Calculated properties

Calculations on orthorhombic diantimony trioxide (Pccn, orthorhombic) with r2SCAN+rVV10 yield a calculated minimum direct band gap of 2.160 eV. In experiments on it, the optical gap is 3.3 eV (orthorhombic).
With PBE, we obtain for Hf3S4Se2 (Cm) (+1% biaxial strain in the (010) plane) a calculated minimum direct band gap of 0.916 eV.
Calculations on Ru2GeSi (P21, monoclinic) with HSEsol (remark: doubtful: the step to a band edge, which was taken from another method's bands, may not hold here) yield a calculated minimum direct band gap of 0.778 eV. When RuSi0.5Ge0.5 (alloy, P213) is measured, the band gap is 0.2 eV (electrical transport).
With PBEsol, we obtain for AlB4N5 (R3m, rhombohedral) a calculated minimum direct band gap of 3.744 eV.
Calculations on Cd2Sn6SSe5Te2 (Pm, monoclinic) (in the unit cell of Sn6Ge2SSe5Te2) with r2SCAN yield a calculated minimum direct band gap of 0.990 eV.
With PBE+D3(BJ), we obtain for InBPSb (R3m, rhombohedral) a calculated minimum direct band gap of 0.773 eV.
With r2SCAN, we obtain for Al2PSb (R3m, rhombohedral) (under 8 GPa) a calculated minimum direct band gap of 1.147 eV.
Calculations on GeSnO4 (P-4m2, tetragonal) with GW (G0W0@PBE) yield a calculated minimum direct band gap of 1.762 eV.